crystal; space group; system; expt.; method; remark; result
trigonal SrMgAl₃Si; P3m1; -; -; HSE06; doubtful: it includes the strain energy of another functional's geometry; enthalpy of mixing ΔH_mix from the P6/mmm end members SrMgSi₄ and SrMgAl₄ -52.19 meV/atom
hexagonal Sc₂Co₃Si; P6₃/mmc; -; -; PBEsol; -; density of states within about 0.4 eV of the Fermi energy 0.971 states/eV per atom
tetragonal HfTi₃C₂N₂; P4mm; (110)-oriented surface, 4.4 Å film; -; r²SCAN; -; workfunction 2.90 eV
Sn4SeS3; P1; -; -; PET-OMAD-S (machine-learned potential); doubtful: it includes the strain energy of another functional's geometry; heat of formation -0.47 eV atom⁻¹
orthorhombic Hg₂Sn₄TeSSe₄; Cmmm; -; -; LDA; -; density of states within about 0.4 eV of the Fermi energy 0.345 states/eV per atom
orthorhombic CaNbBi₂O₈; Cmmm; (010)-oriented surface, 3.6 Å film; -; HSE06; -; workfunction 5.54 eV
PtNi2Cu3; Cm; -; -; MACE-MPA-0 (machine-learned potential); -; "isotropic shear modulus μ (Hill approximation) 65.39 GPa; Young's modulus E in the Hill approximation 173.3 GPa; polycrystalline Poisson's ratio ν (Hill average) 0.325; speed of sound (longitudinal, polycrystalline) 4.733 km s⁻¹; S-wave velocity of the polycrystalline material 2.408 km s⁻¹; Debye temperature from elastic constants 347.6 K"
orthorhombic Hf₂N₂Se; Immm; (010)-oriented surface, 12.3 Å film; -; HISS; -; VBM depth below vacuum 6.14 eV
Ba2AlSiP; P21/m; (010) surface, 13.0 Å film; -; PBEsol; -; E_surf 0.73 J/m²
tetragonal V₃W₃N₄; P4mm; (110)-oriented surface, 6.1 Å film; -; PBEsol; -; computed electronic band gap 0.00 eV
tetragonal Pd₂AuIn; P4/mmm; neutral hydrogen interstitial, 32-atom cell, from the pure elements; -; rev-vdW-DF2; doubtful: it includes the strain energy of another functional's geometry; E_form 0.36 eV
tetragonal SnSi₇Ge₈; P4̄2m; neutral silicon-site vacancy (site 1 of 4), 32-atom cell, from the pure elements; -; PBEsol; -; E_form 2.22 eV
Ga2AsSb; Pmn21; Si substituting for Ga (next to 1 As and 3 Sb), 1 in 16; -; PET-OMat-S+D3(BJ) (machine-learned potential); -; energy of substitution 0.84 eV
hexagonal ScZnIn; P6₃mc; (112̄0)-oriented surface, 4.5 Å film; -; HISS; -; density of states within about 0.2 eV of the Fermi energy 0.426 states/eV per atom
Sc2CuSe; Cmcm; (110) surface, 10.8 Å film; -; HISS; -; computed electronic band gap 0.00 eV
monoclinic In₄Ga₂PAs₅; C2; neutral phosphorus antisite on the indium site (next to 3 As and 1 P), 36-atom cell; -; PBEsol; -; computed ε(lowest unoccupied) − ε(highest occupied) 0.000 eV
YVO4; C2/c; Nb substituting for Y, 1 in 4; -; GAM; doubtful: it includes the strain energy of another functional's geometry; energy of substitution 4.88 eV
rhombohedral Fe₃Co₃Ni; R3m; (112̄0)-oriented surface, 3.7 Å film; -; r²SCAN; -; "density of states within about 0.2 eV of the Fermi energy 0.666 states/eV per atom; spin polarization near the Fermi level -55.08 %; highest spin magnetic moment among all atomic sites 3.183 Bohr magnetons"
tetragonal Mg₂SiTe₄; I4̄2m; neutral silicon-site vacancy, 56-atom cell, from the pure elements; -; PBEsol; -; E_form 2.59 eV
delta-Cr; -; (001)-oriented surface, 8.4 Å film; bulk Cr (Im-3m): band gap 0 eV (a metal, no gap); vdW-DF3-opt2; -; computed electronic band gap 0.00 eV
orthorhombic PuWC₂; Pnma; -; -; PBEsol+SOC; -; "density of states within about 0.4 eV of the Fermi energy 1.088 states/eV per atom; highest spin magnetic moment among all atomic sites 3.113 Bohr magnetons; largest orbital moment magnitude on any atom 1.894 Bohr magnetons"
monoclinic Ta₂Mo₂SSe₇; Pm; iodine at the selenium position (site 4 of 7), 1 in 14; -; r²SCAN+D3(BJ); -; "lattice constant a 5.850 Å; b lattice parameter 3.374 Å; c lattice constant 13.00 Å; mean distance between the dopant and its 3 nearest neighbours 2.789 Å; per-atom volume change ΔV/V_0 2.077 %"
hexagonal PrAgPb; P6₃mc; (101̄0)-oriented surface, 8.4 Å film; -; PBEsol; not the ground state; computed electronic band gap 0.00 eV
Ag3CuIn3; P63/mmc; (10-10) surface, 14.4 Å film; -; HSE06; -; density of states within about 0.2 eV of the Fermi energy 0.314 states/eV per atom
tetragonal Tl₂PtCl₅Br; I4mm; (100)-oriented surface, 6.9 Å film; -; r²SCAN; -; electron affinity (EA) 5.24 eV
monoclinic K₂HgTe₂; C2/m; (010)-oriented surface, 7.0 Å film; -; r²SCAN+D3(BJ)-ATM; -; electron affinity (EA) 2.70 eV
monoclinic La₄InCl₅; C2/m; neutral lanthanum-site vacancy (next to 4 Cl and 2 In), 30-atom cell; -; r²SCAN; -; "average outward displacement of the defect's nearest neighbors 0.062 Å; largest host-atom relaxation distance 0.550 Å"
tetragonal BiSO; I4/mmm; (100)-oriented surface, 7.8 Å film; -; r²SCAN+D3(BJ)-ATM; -; electron affinity (EA) 3.56 eV
rhombohedral CoCu₅Sn₆; R3̄; (112̄0)-oriented surface, 10.6 Å film; -; r²SCAN; -; E_surf 1.01 J/m²
SrPd3P; C2/m; neutral Pd-on-Sr antisite, 30-atom cell, from the pure elements; -; SevenNet-l3i5 (machine-learned potential); -; E_form 3.30 eV
cubic Ni₂GeO₄; Fd3̄m; selenium at the germanium position, 1 in 8; -; r²SCAN0; -; "computed largest E_g near the Fermi energy 3.912 eV; computed ε(lowest unoccupied) − ε(highest occupied) 3.912 eV; total magnetization of the cell 32 Bohr magnetons; highest spin magnetic moment among all atomic sites 1.775 Bohr magnetons"
Ti8C5; R-3m; Rh substituting for Ti (3-fold site), 1 in 16; -; MS1; -; density of states within about 0.4 eV of the Fermi energy 0.497 states/eV per atom